Q: What does PBE+D3(BJ) give for BiNbC2 (space group R3m)?
A: The lattice constant a is 3.456 Å, the unit-cell edge length c is 21.16 Å, the volumetric mass density is 7.416 g/cm³, the mean distance to the closest neighbouring atom is 2.117 Å and the mean layer spacing is 7.054 Å.

Task: estimate the PBE result for orthorhombic Al2Ti (space group Cmmm).
Answer: lattice constant a 3.934 Å, lattice constant b 12.15 Å, unit-cell edge length c 4.006 Å, volumetric mass density 3.531 g/cm³, mean distance to the closest neighbouring atom 2.732 Å and shortest interatomic distance d_min 2.717 Å
Experiment gives it a = 3.959, b = 12.094 Å (diffraction, on the paper's own axes). Experiment gives Al2Ti (I41/amd) a density of 3.512 g/cm³ (X-ray density).

Task: estimate the PBEsol result for cubic CuAu3 (space group Pm-3m).
Answer: lattice constant a 3.971 Å, volumetric mass density 17.36 g/cm³, mean distance to the closest neighbouring atom 2.808 Å and shortest interatomic distance d_min 2.808 Å
As measured, it has a = 4.088 Å (diffraction).

Q: What does PBE give for Sn substituting for Al in calcite-type AlBO3 (space group R-3c) (1 in 8)?
A: The lattice constant a is 4.566 Å, the unit-cell edge length c is 14.30 Å, the average distance from the dopant site to its 6 nearest neighbors is 2.213 Å and the change in average atomic volume is 5.626 %.

Task: estimate the r2SCAN result for trigonal MoSi3C4 (space group P3m1).
Answer: lattice constant a 3.095 Å and unit-cell edge length c 10.59 Å

Task: estimate the PBEsol result for a nitrogen dopant on an oxygen site (N_O) (site 1 of 2) in tetragonal ZrBaO3 (space group I4/mcm) (1 in 18).
Answer: lattice constant a 5.917 Å, unit-cell edge length c 8.454 Å, average distance from the dopant site to its 2 nearest neighbors 2.158 Å and change in average atomic volume 0.619 %

Q: What does PBEsol give for an indium dopant on a zinc site (In_Zn) (next to 4 S) in tetragonal Zn2SSe (space group P-4m2) (1 in 16)?
A: The lattice constant a is 3.929 Å, the unit-cell edge length c is 11.07 Å, the average distance from the dopant site to its 4 nearest neighbors is 2.591 Å and the change in average atomic volume is 2.826 %.

Task: estimate the r2SCAN result for a 2D sheet of ScSbSeTe2.
Answer: lattice constant a 4.146 Å and thickness between the outermost atoms 6.953 Å

Task: estimate the rev-vdW-DF2 result for hexagonal TiWSe4 (space group P-6m2).
Answer: lattice constant a 3.380 Å and unit-cell edge length c 12.90 Å

Task: estimate the PBEsol result for triclinic AlIn6P2As5 (space group P1).
Answer: lattice constant a 4.222 Å, lattice constant b 7.298 Å and unit-cell edge length c 12.67 Å

Task: estimate the PBE result for orthorhombic NbTaN2 (space group Pmm2).
Answer: lattice constant a 2.891 Å, lattice constant b 2.957 Å and unit-cell edge length c 5.120 Å

Q: What does r2SCAN give for an antimony dopant on a tantalum site (Sb_Ta) in monoclinic Nb2Ta4N3 (space group C2/m) (25% Sb)?
A: The lattice constant a is 5.473 Å, the lattice constant b is 9.404 Å, the unit-cell edge length c is 4.997 Å, the average distance from the dopant site to its 3 nearest neighbors is 2.624 Å and the change in average atomic volume is 6.239 %.